crystal	symmetry	system	method	calculated band gap [eV]	experiment
Ba2PbCl6	No. 42	-	r²SCAN	3.91	-
ordered Hg0.875Cd0.125	No. 139	spin-paired calculation	r²SCAN	0.00	-
ordered Ga0.5Al0.5Sb	No. 156	-	HSE06	0.86	-
KCuZrSe3	Cmmm	-	DD-r²SCANH with spin-orbit coupling	1.02	KCuZrSe3 (Cmcm): band gap = 0.9 eV (powder, diffuse reflectance)
TlHg5Cl11	No. 12	-	r²SCAN+rVV10	2.96	-
CaB2S4	No. 82	-	DD-RSH-CAM	5.01	-
SrMg2N2	No. 164	-	HSE06	2.95	-
RbTi2F9	No. 15	-	HSE06	7.04	-
Li3AuS2	No. 72	-	an optimally tuned hybrid with spin-orbit coupling	3.28	-
Rb2PtCl6	No. 225	-	G0W0 with spin-orbit coupling	4.14	-
RaBiO2Br	Cmcm	-	DD-r²SCANH with spin-orbit coupling	4.78	-
AlSCl	No. 14	-	HSE06	5.73	-
LuAgSe2	P212121	-	HSE06	2.02	-
CsCo2NbS6	No. 5	-	r²SCAN	0.85	-
Ba3Sn6As4S15	No. 160	-	r²SCAN+rVV10	1.70	-
In3AsSe3	R3m	-	HSE06	1.34	-